PET-MAD-S 1.6 (machine-learned potential) predicts that wurtzite InN (space group P63mc) (at 3 GPa) has a mean atomic volume of 15.2 Å^3/atom. As measured, InN (P63mc) at ambient pressure has a volume of 15.39 Å³/atom (diffraction). DFT-PBEsol predicts that L12 ZrIr3 has a mean atomic volume of 15.2 Å^3/atom. In the lab, it shows a volume of 15.29 Å³/atom (diffraction). PET-OMAD-S (machine-learned potential) predicts that the tantalum titanium silicide TaTiSi (space group P3m1, No. 156) (remark: doubtful: the cell is unstable against strain in DFT) has a C11 of 175.6 GPa, a C12 of 126.3 GPa, a C13 of 124.0 GPa, a C33 of 289.1 GPa and a C44 of 40.62 GPa. GW (G0W0 from PBE) gives gallium arsenide (+2.4% uniaxial deformation along [110], cell otherwise fixed) a theoretical Eg of 1.02 eV. Experimentally, unstrained GaAs (F-43m) has a band gap of 1.4 eV (300 K). DFT (LDA) predicts that magnesium selenide (space group Cmc21, No. 36) has a mh* (harmonic average over directions) of 0.470 mₑ. PBE0@PBE predicts that brucite MgH2O2 ([11-20], [1-100] shear strain component = +2.4%) has a theoretical direct band gap of 7.238 eV. DFT-PBE gives rock-salt NaF (space group Fm-3m) a mh* (harmonic average over directions) of 2.496 mₑ. DFT-PBEsol gives the yttrium indium nitride YInN2 (space group R-3m, No. 166) a density of 7.169 g/cm^3, a mean NN distance of 2.370 Å, an a-axis lattice constant of 3.387 Å, a unit cell dimension c of 32.41 Å and an average distance from the Y site to its 6 nearest neighbors of 2.392 Å. DFT-PBE predicts that O3-NaRhO2 (+3% biaxial strain parallel to (11-20)) has a strain energy Es of 13.73 meV per atom and a mean in-plane stress σ∥ (positive = tensile) of 6.209 GPa. mBJ predicts that anti-CdCl2-type cesium oxide (at 3 GPa) has a theoretical Eg of 3.20 eV. Measurements on Cs2O (R-3m) find a band gap of 2.0 eV (n-type). revPBE+SOC gives alpha-tin a theoretical Eg of 0.00 eV. Measurements on it find a band gap of 0.0 eV (α (gray tin), zero-gap). DFT-r2SCAN predicts that the scandium aluminum nitride ScAl2N3 (space group I-4m2, No. 119) (remark: without LO-TO splitting) has a highest optical phonon frequency at Γ of 764 cm⁻¹.